Computed values

Crystal; Method; Calculated electronic band gap [eV]; measured
stishovite (SiO₂); DFT (r2SCAN); 6.5; optical gap 8.75 eV (single crystal, 290 K, optical absorption threshold)
defect chalcopyrite MnGa₂S₄; hybrid DFT (HSE06); 3.5; band gap 3.47 eV (single crystal, in the basal plane, spectroscopic ellipsometry)